{"formula": "Li4Sr3Si2N6", "sg": "C2/m, no. 12", "xc": "DFT-HSE06", "theoretical band gap Eg [eV]": 3.21}
{"formula": "GdNbRu2", "sg": "Fm-3m, no. 225", "xc": "DFT-r2SCAN", "theoretical band gap Eg [eV]": 0.00}
{"formula": "Cu2InBSe4", "sg": "I-4, no. 82", "xc": "DD-RSH-CAM with spin-orbit coupling", "theoretical band gap Eg [eV]": 2.01}
{"formula": "KNbAs2O8", "sg": "P21/c", "xc": "DFT-HSE06", "theoretical band gap Eg [eV]": 5.31}
{"formula": "Pd4Au3Ga", "sg": "I4/mmm, no. 139", "xc": "r²SCAN+rVV10", "theoretical band gap Eg [eV]": 0.00}
{"formula": "Ca4ZrN4", "sg": "P-1, no. 2", "xc": "DFT-HSE06", "theoretical band gap Eg [eV]": 2.15}
{"formula": "CaScPd2", "sg": "P4/mmm, no. 123", "xc": "DFT-r2SCAN", "theoretical band gap Eg [eV]": 0.00}
{"formula": "LiCa2FeN2", "sg": "P42/mnm, no. 136", "xc": "DFT-HSE06", "theoretical band gap Eg [eV]": 1.75}
{"formula": "FeSbS", "sg": "P21/c, no. 14", "xc": "DFT-r2SCAN", "theoretical band gap Eg [eV]": 0.85}
{"formula": "Fe4O5", "sg": "Cmcm", "xc": "r²SCAN+U", "theoretical band gap Eg [eV]": 0.96}
{"formula": "In2O(PO4)", "sg": "P-1, no. 2", "xc": "DFT-r2SCAN", "theoretical band gap Eg [eV]": 2.74}
{"formula": "AgCdAlTe3", "sg": "Cm", "xc": "HSEsol", "theoretical band gap Eg [eV]": 1.30}
{"formula": "orthorhombic CaHfO3", "sg": "Pnma", "xc": "G0W0 with spin-orbit coupling", "theoretical band gap Eg [eV]": 6.82}
{"formula": "BaLa2O4", "sg": "Pnma", "xc": "DFT-HSE06", "theoretical band gap Eg [eV]": 4.55}
{"formula": "α-Na2UO4", "xc": "DFT-HSE06", "theoretical band gap Eg [eV]": 3.84}
{"formula": "Ga2TcCl6", "sg": "Fm-3m, no. 225", "xc": "DFT-HSE06", "theoretical band gap Eg [eV]": 2.79}
{"formula": "alpha-V2O5", "sg": "Pmmn", "measured": "optical gap 2.38 eV (orthorhombic layered (Pmmn), optical reflectance)", "xc": "r²SCAN+rVV10", "theoretical band gap Eg [eV]": 2.03}
{"formula": "YSc2N3", "sg": "P-3m1, no. 164", "xc": "G0W0 with spin-orbit coupling", "theoretical band gap Eg [eV]": 1.05}
{"formula": "Ca2CdZnS4", "sg": "I-42m, no. 121", "xc": "DFT-HSE06", "theoretical band gap Eg [eV]": 3.14}
{"formula": "Mg4Se3S", "sg": "R3m, no. 160", "xc": "G0W0 with spin-orbit coupling", "theoretical band gap Eg [eV]": 4.58}
{"formula": "ZnBe2Se3", "sg": "Cc, no. 9", "xc": "an optimally tuned hybrid with spin-orbit coupling", "theoretical band gap Eg [eV]": 4.03}
{"formula": "Si3As4", "sg": "P-43m, no. 215", "xc": "G0W0 with spin-orbit coupling", "theoretical band gap Eg [eV]": 1.12}
{"formula": "Bi2Te4O11", "sg": "C2/c, no. 15", "xc": "DFT-HSE06", "theoretical band gap Eg [eV]": 4.15}
{"formula": "C11b MoGe2", "measured": "MoGe2 (phase not stated): band gap 0 eV (metallic, no gap)", "xc": "DFT-r2SCAN", "theoretical band gap Eg [eV]": 0.00}
{"formula": "Ag2HgGeSe2S2", "sg": "C2", "xc": "HSE06 with spin-orbit coupling", "theoretical band gap Eg [eV]": 1.04}
{"formula": "LaPdBi", "sg": "F-43m", "measured": "band gap 0.05 eV (polycrystal, Arrhenius slope of high-temperature resistivity)", "xc": "DFT-HSE06", "theoretical band gap Eg [eV]": 0.47}
{"formula": "MgO", "sg": "Pm-3m", "measured": "MgO (rock salt, Fm-3m): band gap 7.83 eV", "xc": "DFT-r2SCAN", "theoretical band gap Eg [eV]": 3.49}
{"formula": "β-Ge3N4", "sg": "P63/m", "xc": "HSE06 with spin-orbit coupling", "theoretical band gap Eg [eV]": 3.76}
{"formula": "CdSb2S4", "sg": "C2/m, no. 12", "xc": "DFT-HSE06", "theoretical band gap Eg [eV]": 2.08}
{"formula": "Mg3HgTe4", "sg": "P-43m, no. 215", "xc": "DD-r²SCANH with spin-orbit coupling", "theoretical band gap Eg [eV]": 2.10}
{"formula": "CuSi2P3", "sg": "Cc", "xc": "DFT-HSE06", "theoretical band gap Eg [eV]": 0.98}
{"formula": "In2HfO5", "sg": "Pnma, no. 62", "xc": "DD-r²SCANH with spin-orbit coupling", "theoretical band gap Eg [eV]": 3.95}